When fct CoPt is calculated with r2SCAN, the volume is 13 Å³/atom. Experiment gives it a volume of 13.34 Å³/atom (diffraction). When ZrNb3Si2C6 in P3m1 is calculated with PET-OMAD-S (machine-learned potential), the volume is 13 Å³/atom. When Hg2Cd2O3Te in P4/mmm is calculated with PBEsol, the volume is 18 Å³/atom. We ran LDA on Na4ZrCO6 in C2 (-1.5% biaxial strain in the (010) plane) and found that its volume is 13 Å³/atom. We ran optB88-vdW on BN in F-43m and found that its volume is 6 Å³/atom. In experiments on it, the volume is 5.91 Å³/atom (diffraction). When Sb4SeTe5 in Cm (at 2 GPa) is calculated with rev-vdW-DF2, the volume is 30 Å³/atom. We ran MACE-MPA-0 (machine-learned potential) on Fe6PtPd5 in P4/mmm and found that its volume is 14 Å³/atom. We ran PET-OMAD-S (machine-learned potential) on Ni5Ga3 in Cmmm (uniaxial strain ε = +2% along [001]) and found that its volume is 12 Å³/atom. As measured, unstrained Ni5Ga3 (Cmmm) has a volume of 11.92 Å³/atom (diffraction). We ran r2SCAN on ordered W0.5Mo0.5O3 in Imma and found that its volume is 14 Å³/atom. We ran r2SCAN on Li2AgP in P63/mmc (1.5 GPa) and found that its volume is 15 Å³/atom. When L12 ScAl3 in Pm-3m is calculated with vdW-DF-cx, the volume is 17 Å³/atom. We ran GFN1-xTB (tight binding) on WMoS3Se in P3m1 ((0001) in-plane biaxial strain of -1.5%) (remark: doubtful: it relaxed to a cell whose proportions differ from the given one's by over 8%) and found that its volume is 17 Å³/atom. We ran PET-MAD-S 1.6 (machine-learned potential) on HfTi2N3 in P-3m1 and found that its volume is 10 Å³/atom. When Mn3Ru3In2C2 in P4mm is calculated with MACE-MPA-0 (machine-learned potential), the volume is 13 Å³/atom. When Cs6OCl4 in R-3c is calculated with PBEsol, the volume is 37 Å³/atom. Measurements on it find a volume of 38.18 Å³/atom (diffraction). When GeSi2N4 in P21/m ((001) in-plane biaxial strain of -2%) is calculated with PBE, the volume is 11 Å³/atom.